r²SCAN+U predicts that V2Cs2HF5 (Cmcm, no. 63) has a maximum atomic magnetic moment μ_max of 2.04 μB, a magnetization of 0.00 T and an energy change from FM to the most stable non-FM ordering of -98 meV per magnetic atom.
DFT (r2SCAN) predicts that the lutetium chromium oxide LuCrO3 (Pnma, no. 62) has a maximum atomic magnetic moment μ_max of 2.34 μB, a magnetization of 0.00 T and an energy change from FM to the most stable non-FM ordering of -26 meV per magnetic atom. Measurements on it find an ordered moment of 2.76 μB (orthorhombic perovskite (GdFeO3 type), for Cr, 1.5 K, neutron powder diffraction).
DFT (r2SCAN) predicts that BaGd2Th2O8 (R-3m) has a maximum atomic magnetic moment μ_max of 6.85 μB, a magnetization of 0.00 T and an energy change from FM to the most stable non-FM ordering of -2 meV per magnetic atom.
PBE+U predicts that Mn2FeCl6 (P42/mnm) has a maximum atomic magnetic moment μ_max of 4.50 μB, a magnetization of 0.00 T and an energy change from FM to the most stable non-FM ordering of -26 meV per magnetic atom.